How well do first-principles methods describe C10H8N4I4 (P-1)?

### Volume
| source | value | notes |
|---|---|---|
| r²SCAN+rVV10 | 14.81 Å³/atom | calculated |
| experiment | 15.73 Å³/atom | 100 K, diffraction |